DFT results

Crystal & Space group & Case & Functional & Remark & Result & expt. \\
\hline
GaNiPt2 & P4/mmm, #123 & shear strain of +6.75% between the [001] and [100] directions & HSE12s & doubtful & shear stress τ 6.185 GPa & - \\
Au3Sr2Ge & R-3m, #166 & (0001) in-plane biaxial strain of +1.5% & r2SCAN-L & - & near-Fermi-level density of states (DOS, window half-width ≈ 0.2 eV) 0.408 states/eV per atom; mean in-plane stress σ∥ (positive = tensile) 1.470 GPa & - \\
K4Na2AsP & P-6m2 & - & PBEsol & - & formation energy -0.32 eV atom⁻¹ & - \\
NiCoGe4 & R-3m, #166 & at 2.5 gigapascals & r²SCAN & - & frequency of the lowest Γ-point optical mode (negative values denote imaginary frequencies) 78.95 1/cm & - \\
MoWCdSrO8 & I-4, #82 & - & r²SCAN & - & CBM effective mass 1.05 m_e & - \\
Ba2CuNiGe6 & Amm2 & at 8 GPa & PBEsol & without LO-TO splitting & highest Γ-point phonon frequency 258 1/cm & - \\
Rb3NaI4 & Cmmm & - & PBEsol & - & B0 12 GPa & - \\
BiCdInBr5Cl & P1, #1 & - & HSE06 & - & density ρ 4.379 g cm⁻³; ⟨dNN⟩ 2.807 Å; unit-cell parameter a 7.268 Å; b lattice parameter 7.222 Å; c-axis lattice parameter 7.222 Å; average nearest-neighbor distance around Cl (CN = 2) 2.707 Å & - \\
Ni3W & P63/mmc, #194 & - & PBEsol & - & near-Fermi-level density of states (DOS, window half-width ≈ 0.2 eV) 0.952 states/eV per atom; G_Hill 106.2 GPa; polycrystalline Young's modulus (Hill) 281.5 GPa; elastic stiffness constant C11 434.7 GPa; elastic stiffness constant C12 224.9 GPa; elastic stiffness constant C13 152.3 GPa & - \\
Zn4Rh2La & I4/mmm, #139 & - & PBEsol & - & formation energy -0.39 eV atom⁻¹ & - \\
Zn3Sr2BaO6 & C2, #5 & - & r²SCAN & - & formation energy -2.28 eV atom⁻¹ & - \\
KGaSi & P63/mmc & - & HSE06 & - & CBM effective mass 0.31 m_e & - \\
Nb3Sc & P63/mmc, #194 & - & PBEsol & - & V/N 19.0 Å^3/atom & - \\
Pb4SeTe3 & R-3m, #166 & - & LC-ωPBE & - & calculated smallest direct gap 4.775 eV & - \\
ScTi4Cu & P4/mmm & - & PBEsol & - & ab-plane ρ × λ 12.17 10⁻¹⁶ Ω m²; c-axis resistivity–mean free path product 21.21 10⁻¹⁶ Ω m²; VRH Poisson's ratio 0.306; longitudinal wave speed cL in a polycrystal 5.697 km/s; polycrystalline shear wave velocity 3.010 km/s; Debye temperature (elastic) 390.8 K & - \\
ZnCd2SeTe2 & Imm2, #44 & - & MN15-L & - & calculated band gap Eg 1.07 eV & - \\
BiCaS2Br & C2/m, #12 & +3% biaxial strain parallel to (010), zero out-of-plane strain & GW (G₀W₀@PBE) & - & calculated band gap Eg 3.02 eV & - \\
Co3Fe & R-3m, #166 & - & PBEsol+DMFT & - & long-time d-shell moment in the paramagnet (maximum over sites) 1.666 μB; largest unscreened (instantaneous) d-shell local moment 2.341 μB; quasiparticle mass enhancement 2.592 & - \\
AlGaV4N2 & P-6m2, #187 & - & PBEsol & - & elastic stiffness constant C33 344.2 GPa; elastic stiffness constant C44 147.9 GPa; VRH Poisson's ratio 0.227; longitudinal wave speed cL in a polycrystal 7.705 km/s; polycrystalline shear wave velocity 4.579 km/s; Debye temperature (elastic) 671.0 K & - \\
Rh3Ru3MoTa & P-6m2, #187 & - & rev-vdW-DF2 & - & formation energy -0.28 eV atom⁻¹ & - \\
CuIrRu & P4/nmm, #129 & - & PBEsol & - & frequency of the lowest Γ-point optical mode (negative values denote imaginary frequencies) 81.43 1/cm; e-ph resistivity at 300 K (I ∥ ab) 12.19 μΩ-cm; phonon resistivity ρph parallel to c at T = 300 K 22.15 μΩ-cm; e-ph coupling constant 0.502; mean free path of electrons at 300 K 5.907 nm & - \\
Mg3CdAt8 & I-42m & - & r2SCAN+D3(BJ) & - & CBM effective mass 0.22 m_e & - \\
magnesium metagermanate & C2/m, #12 & - & r²SCAN & - & Debye temperature (elastic) 625.9 K & - \\
SO2 & Ima2 & - & r²SCAN & - & V/N 22.2 Å^3/atom & SO2 (Aea2): volume 18.45 Å³/atom (143 K, diffraction) \\